* Sb4Se3Te3, free-standing 2D crystal, +4.5% equibiaxial in-plane strain: DFT-r2SCAN strain energy 21.78 meV/atom, mean in-plane stress (σxx + σyy)/2 (negative in compression) 2.163 N/m
* anti-CdI2-type CTa2, pressurized to 20 GPa: DFT-PBE V/N 13.1 Å^3/atom [experiment: CTa2 (P-3m1) at ambient pressure: volume 13.77 Å³/atom (293 K, diffraction)]
* O4SiSn in Cmmm, [100]–[001] shear strain: +1.8%: rigid-ion Morse (force field) lowest optical phonon frequency at Γ (imaginary shown as negative) -217.8 cm^-1
* Co2Fe4Mn in Fmm2, -0.8% equibiaxial strain in (001): DFT-PBE unit-cell edge length a 2.794 angstrom, lattice parameter b 3.994 angstrom, unit-cell parameter c 28.26 angstrom, calculated density 8.345 g/cm3, average nearest-neighbor distance 2.437 angstrom, shortest Fe–neighbor distance in the first coordination shell 2.437 angstrom
* Nb2S5 in I4/mmm, pressurized to 4 GPa: DFT-PBEsol (V − V0)/V0 -8.211 %
* Ba2O6PbZr in P4/mmm: MACE-MPA-0 (machine-learned potential) c44 60.08 GPa
* layered LiNbO2, pressurized to 3 GPa: PBE+SOC V/N 9.5 Å^3/atom [experiment: LiNbO2 (P63/mmc) at ambient pressure: volume 9.66 Å³/atom (diffraction)]
* Au2Ge2LiNa in Imm2, +0.8% equibiaxial strain in (100): PET-OMat-S (machine-learned potential) V/N 19.8 Å^3/atom
* Mg2Co3Ni3C2 in P-4m2: PET-OMat-S (machine-learned potential) Debye characteristic temperature from elastic data 528.1 K
* cubic BiRb3 in Fm-3m, uniaxial strain ∥ [111]: -0.75%: DFT-r2SCAN V/N 45.3 Å^3/atom
* HLiO6V2 in R3: PET-MAD-S 1.6 (machine-learned potential) (remark: without LO-TO splitting) ω_max(Γ) 1238 cm^-1
* Sb2Se2Te, free-standing 2D crystal, +1.5% equibiaxial in-plane strain: DFT-PBE electron affinity χ 4.97 eV